{"formula": "GdMn2", "sg": "Cmcm", "xc": "r2SCAN", "volume [Å³/atom]": 20}
{"formula": "Pb₂SnF₆", "sg": "P31m, trigonal", "xc": "r2SCAN", "volume [Å³/atom]": 16}
{"formula": "RbNaTl₂Te₄", "sg": "I422, tetragonal", "xc": "r2SCAN+rVV10", "volume [Å³/atom]": 34}
{"formula": "NaNbO₂", "sg": "P6₃/mmc, hexagonal", "xc": "PBE", "volume [Å³/atom]": 11, "measured": "volume = 11.01 Å³/atom (diffraction)"}